Task: estimate the AM05 result for GeSc2Se2Te2 [P1] (remark: doubtful: it includes the strain energy of another functional's geometry).
Answer: enthalpy of formation -0.97 eV atom⁻¹

Task: estimate the DFT-PBE result for ErCo4B4 [P42/nmc].
Answer: enthalpy of formation -0.52 eV atom⁻¹

Task: estimate the DFT-r2SCAN result for Sn4PbGeSe6 [C2/m].
Answer: enthalpy of formation -0.40 eV atom⁻¹

Task: estimate the WC result for TaMo7N8 [P3m1] (remark: doubtful: it includes the strain energy of another functional's geometry).
Answer: enthalpy of formation -0.68 eV atom⁻¹

Task: estimate the PET-OMAD-S+D3(BJ) (machine-learned potential) result for ScGa2AlN4 [Pm].
Answer: enthalpy of formation -1.15 eV atom⁻¹

Task: estimate the DFT-r2SCAN result for CoPt2NiGe4 [Pm].
Answer: enthalpy of formation -0.36 eV atom⁻¹

Task: estimate the DFT-PBEsol result for PtGe (platinum monogermanide) [P213].
Answer: enthalpy of formation -0.33 eV atom⁻¹
As measured, PtGe (Pnma) has a formation enthalpy of -90.79 kJ/mol, or -0.4705 eV/atom (direct synthesis calorimetry).

Q: What does revTPSS give for Li2VNbO6 [R3] (remark: doubtful: it includes the strain energy of another functional's geometry)?
A: The enthalpy of formation is -2.31 eV atom⁻¹.

Task: estimate the DFT-PBEsol result for an ultrathin sheet of MoTe2 (molybdenum ditelluride).
Answer: enthalpy of formation -0.26 eV atom⁻¹

Task: estimate the DFT-PBE result for TiV [P-6m2].
Answer: enthalpy of formation 0.20 eV atom⁻¹

Task: estimate the DFT-r2SCAN result for Hf2Ti3NbN6 [Cm].
Answer: enthalpy of formation -1.79 eV atom⁻¹

Q: What does MACE-MPA-0 (machine-learned potential) give for ThIrAl [P-62m]?
A: The enthalpy of formation is -0.97 eV atom⁻¹.

Q: What does DFT-r2SCAN give for ordered CdSn0.5Ge0.5As2 [P1]?
A: The enthalpy of formation is -0.11 eV atom⁻¹.

Task: estimate the rev-vdW-DF2 result for ordered ZrSi0.75Ge0.25 [P2/m].
Answer: enthalpy of formation -0.60 eV atom⁻¹

Task: estimate the DFT (LDA) result for ordered In0.5Ga0.5S [P-6m2].
Answer: enthalpy of formation -0.68 eV atom⁻¹

Q: What does PET-MAD-S 1.6+D3(BJ) (machine-learned potential) give for ordered Y3Ga0.5Al0.5N4 [C2/m]?
A: The enthalpy of formation is -1.67 eV atom⁻¹.